First-principles data

Calculations on Zn<sub>4</sub>SO<sub>3</sub> (P-43m) with DFT-PBE yield an a-axis lattice constant of 4.818 Å.
Calculations on Nb at the Ti position in BaTiO<sub>3</sub> (Pm-3m) (1 in every 8 substituted) with DFT (LDA) yield an a-axis lattice constant of 3.954 Å, an average of the 6 shortest interatomic distances from the doping site of 1.980 Å and a volume change per atom of 1.111 %.
Calculations on Sr<sub>2</sub>TiSnO<sub>6</sub> (P4/mbm) with DFT (r2SCAN) yield an a-axis lattice constant of 5.604 Å, a lattice constant c of 8.040 Å, a calculated density of 5.759 g cm⁻³, a mean nearest-neighbour (NN) spacing of 2.111 Å and a shortest nearest-neighbor distance of 1.945 Å.
With PBE+D3(BJ), we obtain for Ge substituting for Sb (site 3 of 3) in BiSb3Se2Te4 (Cm) (1 in 9) an a-axis lattice constant of 7.256 Å, a unit-cell edge length b of 4.182 Å, a lattice constant c of 19.70 Å, an average of the 6 shortest interatomic distances from the doping site of 2.967 Å and a volume change per atom of -1.421 %.
Calculations on Sn substituting for Bi in InBi (P4/nmm) (6.25% Sn) with DFT-PBEsol yield an a-axis lattice constant of 4.880 Å, a lattice constant c of 4.867 Å, an average of the 4 shortest interatomic distances from the doping site of 3.147 Å and a volume change per atom of -0.842 %.
Calculations on a sheet of GeS with DFT (LDA) yield an a-axis lattice constant of 3.725 Å, a unit-cell edge length b of 3.923 Å, a mean nearest-neighbour (NN) spacing of 2.365 Å, a z<sub>max</sub> − z<sub>min</sub> of the atomic positions of 2.400 Å and a mean nearest-neighbour (NN) distance of sulfur for a coordination number of 5 of 2.643 Å.
Calculations on rock-salt ZnO (Fm-3m) with DFT-PBEsol yield an a-axis lattice constant of 4.265 Å. Experiment gives ZnO (Fm-3m) a = 4.28 Å (rock salt, high-pressure allotrope).
With DFT-PBEsol, we obtain for CaZn2Sb2 (P-3m1) an a-axis lattice constant of 4.418 Å and a lattice constant c of 7.341 Å. In experiments on it, a = 4.434, c = 7.449 Å (trigonal CaAl2Si2 type, 173 K, single crystal x-ray diffraction).
Calculations on K<sub>3</sub>CoF<sub>6</sub> (Fm-3m) with DFT-PBEsol yield an a-axis lattice constant of 8.726 Å, a calculated density of 2.901 g cm⁻³, a mean nearest-neighbour (NN) spacing of 2.203 Å and a mean nearest-neighbour (NN) distance of potassium for a coordination number of 6 of 2.882 Å. In experiments on it, a = 8.55 Å (cubic) and the density is 3.11 g/cm³ (cubic).
Calculations on Ga substituting for Zn in CdZn3S4 (P-43m) (1 in 12) with DFT-PBE yield an a-axis lattice constant of 5.586 Å, an average of the 4 shortest interatomic distances from the doping site of 2.429 Å and a volume change per atom of 1.570 %.
Calculations on ScLuAl<sub>2</sub>O<sub>6</sub> (P-3m1) with DFT (r2SCAN) yield an a-axis lattice constant of 3.292 Å and a lattice constant c of 11.52 Å.
With DFT-PBEsol, we obtain for O substituting for N (next to 3 Mo and 3 V) in VTiMo2N4 (P-3m1) (25% O) an a-axis lattice constant of 2.805 Å, a lattice constant c of 11.15 Å, an average of the 6 shortest interatomic distances from the doping site of 2.192 Å and a volume change per atom of 1.197 %.
With DFT-PBE, we obtain for Ge at the Al position in ScAlAs<sub>2</sub> (R-3m) (1 in every 7 substituted) an a-axis lattice constant of 3.816 Å, a lattice constant c of 18.97 Å, an average of the 6 shortest interatomic distances from the doping site of 2.746 Å and a volume change per atom of 1.251 %.
With PBE+D3(BJ), we obtain for Mo at the W position in WSeTe (P6<sub>3</sub>mc) ((0001)-oriented, in-plane biaxial strain of -1.5%, 1 of 8 sites doped) an a-axis lattice constant of 3.336 Å, a lattice constant c of 13.31 Å, an average of the 6 shortest interatomic distances from the doping site of 2.619 Å and a volume change per atom of -0.053 %.
With DFT (r2SCAN), we obtain for Te substituting for P (site 1 of 3) in Ca2Cu6P5 (I4/mmm) (20% Te) an a-axis lattice constant of 3.946 Å, a lattice constant c of 28.04 Å, an average of the 5 shortest interatomic distances from the doping site of 2.843 Å and a volume change per atom of 12.14 %.
With DFT-PBEsol, we obtain for Ge<sub>9</sub>Si (R3m) an a-axis lattice constant of 3.996 Å and a lattice constant c of 48.80 Å.